C15 CaAl2 by PBEsol → density of states within about 0.2 eV of the Fermi energy 0.475 states/eV per atom
B2 MgLa in Pm-3m, #221, uniaxially strained by +2% along [001] by AM05+SOC → density of states within about 0.2 eV of the Fermi energy 1.004 states/eV per atom, average band velocity magnitude at EF 3.629 10⁵ m/s
B2 NiGa in Pm-3m, #221 by PBE → density of states within about 0.2 eV of the Fermi energy 0.450 states/eV per atom, average band velocity magnitude at EF 7.063 10⁵ m/s, G_Hill 41.10 GPa, Young's modulus E in the Hill approximation 113.1 GPa, single-crystal elastic constant C11 170.9 GPa, single-crystal elastic constant C12 141.8 GPa
ScAuSn in P63/mmc, #194 by PBEsol → density of states within about 0.2 eV of the Fermi energy 0.833 states/eV per atom
YGa2 in P6/mmm, #191 by PBEsol → density of states within about 0.2 eV of the Fermi energy 0.412 states/eV per atom, average band velocity magnitude at EF 6.383 10⁵ m/s, direction-averaged Drude plasma frequency 4.891 eV, ħω_p,ab 5.151 eV, intraband plasma energy for polarisation parallel to the c axis 4.324 eV, direction-averaged ρλ 14.32 10⁻¹⁶ Ω m²
ZrAl3 in Pm-3m, #221, in the ZrIr3 lattice by PBE → density of states within about 0.2 eV of the Fermi energy 0.416 states/eV per atom, average band velocity magnitude at EF 7.465 10⁵ m/s, G_Hill 93.06 GPa, Young's modulus E in the Hill approximation 231.9 GPa, single-crystal elastic constant C11 252.9 GPa, single-crystal elastic constant C12 101.9 GPa; vs experimental value: unstrained ZrAl3 (phase not stated): Young's modulus 196 GPa (phase of the measured sample not explicitly stated)
ZrAg2Zn in Fm-3m, #225, in the ZrCu2Zn lattice by LDA → density of states within about 0.2 eV of the Fermi energy 0.285 states/eV per atom, average band velocity magnitude at EF 6.487 10⁵ m/s
body-centered cubic Li, at a pressure of 1 GPa by PBE → density of states within about 0.2 eV of the Fermi energy 0.472 states/eV per atom, average band velocity magnitude at EF 8.349 10⁵ m/s, direction-averaged Drude plasma frequency 6.862 eV, direction-averaged ρλ 9.042 10⁻¹⁶ Ω m²; vs experimental value: Li (Im-3m) at ambient pressure: plasma energy 6.4 eV (by fitting optical data)
AgAl in P63/mmc, #194 by r2SCAN → density of states within about 0.2 eV of the Fermi energy 0.265 states/eV per atom, average band velocity magnitude at EF 10.11 10⁵ m/s
BaZnSbF in P4/nmm, #129, in the SrZnSbF lattice by PBEsol → density of states within about 0.2 eV of the Fermi energy 0.063 states/eV per atom
Heusler LiPd2Ge in Fm-3m, #225 by r2SCAN → density of states within about 0.2 eV of the Fermi energy 0.409 states/eV per atom, average band velocity magnitude at EF 7.801 10⁵ m/s, direction-averaged Drude plasma frequency 7.315 eV, direction-averaged ρλ 7.745 10⁻¹⁶ Ω m²
RuNi in R-3m, #166 by RPBE → density of states within about 0.2 eV of the Fermi energy 1.482 states/eV per atom, average band velocity magnitude at EF 3.374 10⁵ m/s
HfTaN2 in P-6m2, #187 by PBEsol → density of states within about 0.2 eV of the Fermi energy 0.321 states/eV per atom, average band velocity magnitude at EF 5.000 10⁵ m/s, direction-averaged Drude plasma frequency 4.534 eV, ħω_p,ab 3.689 eV, intraband plasma energy for polarisation parallel to the c axis 5.869 eV, direction-averaged ρλ 12.99 10⁻¹⁶ Ω m²
rock-salt ScS in Fm-3m by r2SCAN → density of states within about 0.2 eV of the Fermi energy 0.515 states/eV per atom, average band velocity magnitude at EF 7.505 10⁵ m/s, direction-averaged Drude plasma frequency 6.681 eV, direction-averaged ρλ 8.688 10⁻¹⁶ Ω m²
cubic LaH2, biaxially strained by +2% in the (001) plane by LDA → density of states within about 0.2 eV of the Fermi energy 0.321 states/eV per atom, average band velocity magnitude at EF 5.037 10⁵ m/s, ΔE vs. the undeformed cell 2.614 meV/atom, average in-plane normal stress (+ tensile, − compressive) 1.558 GPa
Ba2RuTaO6 in Fm-3m, #225 by r2SCAN → density of states within about 0.2 eV of the Fermi energy 0.322 states/eV per atom, spin polarization near the Fermi level -99.84 %, maximum local spin moment 0.778 μ_B
NaCl-type CdTe by PBE → density of states within about 0.2 eV of the Fermi energy 0.427 states/eV per atom, average band velocity magnitude at EF 5.171 10⁵ m/s
SnS in P42/mmc, #131 by r2SCAN → density of states within about 0.2 eV of the Fermi energy 0.504 states/eV per atom, average band velocity magnitude at EF 4.556 10⁵ m/s
fluorite-type PtSn2, uniaxially strained by -3% along [111] by LDA → density of states within about 0.2 eV of the Fermi energy 0.365 states/eV per atom, average band velocity magnitude at EF 8.423 10⁵ m/s
face-centered cubic Ir, biaxially strained by +1.5% in the (001) plane by r2SCAN → density of states within about 0.2 eV of the Fermi energy 0.898 states/eV per atom, average band velocity magnitude at EF 8.051 10⁵ m/s, direction-averaged Drude plasma frequency 10.58 eV, ħω_p,ab 10.64 eV, intraband plasma energy for polarisation parallel to the c axis 10.45 eV, direction-averaged ρλ 3.789 10⁻¹⁶ Ω m²; vs experimental value: Ir (Fm-3m): product of resistivity and mean free path 3.8 10⁻¹⁶ Ω m² (film, 295 K, by Fuchs' model, Fuchs-Sondheimer fit of resistivity against thickness)
Hf2Pd in I4/mmm by PBEsol → density of states within about 0.2 eV of the Fermi energy 0.601 states/eV per atom, average band velocity magnitude at EF 4.790 10⁵ m/s, direction-averaged Drude plasma frequency 4.746 eV, ħω_p,ab 4.793 eV, intraband plasma energy for polarisation parallel to the c axis 4.650 eV, direction-averaged ρλ 12.12 10⁻¹⁶ Ω m²
VWGe4 in P4/mmm, #123 by PBE → density of states within about 0.2 eV of the Fermi energy 0.393 states/eV per atom
Pd2ZrSi2 in I4/mmm by r2SCAN+rVV10 → density of states within about 0.2 eV of the Fermi energy 0.488 states/eV per atom
Al in Fm-3m, +1.6% biaxial strain in the (111) plane by r2SCAN → density of states within about 0.2 eV of the Fermi energy 0.361 states/eV per atom, average band velocity magnitude at EF 15.22 10⁵ m/s, direction-averaged Drude plasma frequency 12.40 eV, ħω_p,ab 12.52 eV, intraband plasma energy for polarisation parallel to the c axis 12.18 eV, direction-averaged ρλ 5.296 10⁻¹⁶ Ω m²; vs experimental value: unstrained Al (Fm-3m): plasma energy 15.1 eV (Drude plasma energy), plasma energy 12.5 eV (Drude fit to optical data), product of resistivity and mean free path 7.6 10⁻¹⁶ Ω m² (single crystal, by Fuchs' model, residual resistivity against thickness)